Calculated properties

Task: estimate the DFT-PBEsol result for a sheet of HfSeTe (remark: doubtful: it includes the strain energy of another functional's geometry).
Answer: heat of formation -1.04 eV/atom

Q: What does DFT-PBEsol give for rutile GeO2 in P42/mnm (pressure: 9 GPa)?
A: The hole eff. mass (directional harmonic avg.) is 1.221 m_e.

Task: estimate the r2SCAN+SOC result for MoRu2Al in Fm-3m (remark: doubtful: it includes the strain energy of another functional's geometry).
Answer: heat of formation -0.35 eV/atom

Q: What does MACE-MPA-0 (machine-learned potential) give for Ir6TaGeSi in P-6?
A: The single-crystal elastic constant C44 is 66.38 GPa.

Q: What does DFT-PBE give for BaBPF10 in P-62m (+1.5% (0001) biaxial strain, out-of-plane dimension fixed)?
A: The nearest-neighbor distance averaged over all atoms is 1.637 Å, the distance from barium to the closest atom in its first coordination shell is 2.696 Å and the maximum distance from Ba to its first-shell neighbors is 3.075 Å.

Q: What does GW (G0W0@PBE) give for GaAlB2N4 in Amm2 ([100] axis strained by +2%, remaining dimensions unchanged)?
A: The theoretical E_g (direct) is 4.484 eV.

Task: estimate the PET-OMat-S (machine-learned potential) result for Ti3Hf5C4 in P3m1.
Answer: average volume per atom 14.9 Å3/atom

Task: estimate the HSE06@PBE result for Na2PtO3 in Fddd (-3% (001) biaxial strain, out-of-plane dimension fixed).
Answer: theoretical E_g (direct) 3.462 eV

Task: estimate the GFN1-xTB (tight binding) result for a two-dimensional (2D) nanosheet of NbWS2Se2 (remark: doubtful: it relaxed to a cell whose proportions differ from the given one's by over 8%).
Answer: DOS near E_F (about ±0.2 eV) 0.389 states/eV per atom

Q: What does DFT (LDA) give for LaH2F in P6/mmm ([11-20] axis strained by +1.6%, remaining dimensions unchanged)?
A: The total energy per atom referenced to zero strain is 1.586 meV/atom and the axial stress under uniaxial loading (tensile positive) is 1.876 GPa.

Q: What does DFT-PBE give for SnGe3O8 in Cmmm (-4.5% uniaxial strain along [001], other dimensions held)?
A: The hole eff. mass (directional harmonic avg.) is 1.395 m_e, the total energy per atom referenced to zero strain is 34.50 meV/atom and the axial stress under uniaxial loading (tensile positive) is -24.22 GPa.

Q: What does PET-OMat-S (machine-learned potential) give for Ni4TiGeO8 in F-43m (+1.5% equibiaxial strain in (111))?
A: The total energy per atom referenced to zero strain is 4.211 meV/atom and the average in-plane stress (σ_xx + σ_yy)/2 (tensile > 0) is 4.250 GPa.

Task: estimate the rigid-ion Morse (force field) result for Ti2SiGeO8 in Imm2.
Answer: frequency of the lowest Γ-point optical mode (negative values denote imaginary frequencies) 166.9 cm-1

Q: What does GFN1-xTB (tight binding) give for CoNi3GeSi3 in Pm (remark: doubtful: it relaxed to a cell whose proportions differ from the given one's by over 8%)?
A: The average volume per atom is 13.3 Å3/atom.

Q: What does BLYP give for GeSnO4 in F-43m?
A: The CBM effective mass is 0.28 m_e.

Q: What does PBE+D4 give for In5P4As in I-4m2 (+1.5% (001) biaxial strain, out-of-plane dimension fixed)?
A: The total energy per atom referenced to zero strain is 5.023 meV/atom and the average in-plane stress (σ_xx + σ_yy)/2 (tensile > 0) is 1.938 GPa.

Task: estimate the CHGNet 0.3.0+D3(BJ) (machine-learned potential) result for HgMgSeTe in R3m (+4.5% shear strain between [11-20] and [0001]) (remark: doubtful: it relaxed to a cell whose proportions differ from the given one's by over 8%).
Answer: total energy per atom referenced to zero strain -1.978 meV/atom and τ -0.134 GPa

Q: What does DFT-PBE give for ferroelectric orthorhombic ZrO2 (-1.5% uniaxial deformation along [010])?
A: The a-axis length is 5.351 Å, the lattice constant b is 5.026 Å, the length of lattice vector c is 5.151 Å, the crystallographic density D_x is 5.909 g cm⁻³, the nearest-neighbor distance averaged over all atoms is 2.069 Å and the distance from zirconium to the closest atom in its first coordination shell is 2.036 Å.
In experiments on ZrO2 (Pca21), a = 5.26, b = 5.068, c = 5.077 Å (diffraction, on the paper's own axes). In experiments on unstrained ZrO2 (phase not stated), the density is 5850 kg/m³, or 5.85 g/cm³.

Q: What does DFT-r2SCAN give for SiO2 in P6222 (+2% uniaxial strain along [0001], other dimensions held)?
A: The nearest-neighbor distance averaged over all atoms is 1.617 Å, the distance from oxygen to the closest atom in its first coordination shell is 1.617 Å and the maximum distance from O to its first-shell neighbors is 1.617 Å.

Task: estimate the DFT-PBE result for In4AlP5 in Imm2 (-2.4% equibiaxial strain in (100)).
Answer: a-axis length 4.213 Å, lattice constant b 20.23 Å, length of lattice vector c 5.716 Å, crystallographic density D_x 4.371 g cm⁻³, nearest-neighbor distance averaged over all atoms 2.466 Å and distance from indium to the closest atom in its first coordination shell 2.529 Å

Q: What does DFT-PBE give for CsK4 in C2/m (lattice fixed to that of CsRb4)?
A: The theoretical energy band gap is 0.00 eV.

Q: What does DFT-PBE give for CdHg3S4 in P3m1?
A: The average volume per atom is 26.6 Å3/atom.

Task: estimate the LDA (VWN) result for RhCuAl2 in Fm-3m.
Answer: DOS near E_F (about ±0.2 eV) 0.360 states/eV per atom and mean carrier speed at the Fermi energy 8.434 10⁵ m/s

Q: What does DFT (LDA) give for Cs2TiBrI5 in I4mm?
A: The heat of formation is -1.56 eV/atom.

Task: estimate the DFT-r2SCAN result for HgAu2N in P4/mmm.
Answer: electronic DOS g(E_F) 0.197 states/eV per atom and mean carrier speed at the Fermi energy 6.394 10⁵ m/s

Q: What does PET-OMAD-S (machine-learned potential) give for AuCu2I3 in P3m1?
A: The single-crystal elastic constant C44 is 10.87 GPa.

Q: What does DFT-r2SCAN give for zinc-blende GaSb in F-43m (at 2 GPa)?
A: The enthalpy relative to the R-3m phase is -494.1 meV/atom.

Q: What does DFT-PBEsol give for Rb2MgZnF6 in P4/mmm?
A: The CBM effective mass is 0.52 m_e.

Task: estimate the DFT-PBE result for TaNbC in P3m1 (+3% uniaxial deformation along [0001]).
Answer: a-axis length 3.110 Å, length of lattice vector c 25.64 Å, crystallographic density D_x 11.05 g cm⁻³, nearest-neighbor distance averaged over all atoms 2.203 Å, distance from tantalum to the closest atom in its first coordination shell 2.198 Å and maximum distance from Ta to its first-shell neighbors 2.205 Å

Q: What does PET-MAD-S 1.6 (machine-learned potential) give for InGaN2 in Cm?
A: The average volume per atom is 13.4 Å3/atom.

Q: What does MACE-MPA-0 (machine-learned potential) give for CoNiSi4 in R-3m (-0.75% uniaxial strain along [11-20])?
A: The total energy per atom referenced to zero strain is 0.440 meV/atom and the axial stress under uniaxial loading (tensile positive) is -1.408 GPa.

Task: estimate the DFT-PBE result for Lu2GaAlO6 in Cm (remark: doubtful).
Answer: d_avg (Lu site to first-shell neighbours) 2.198 Å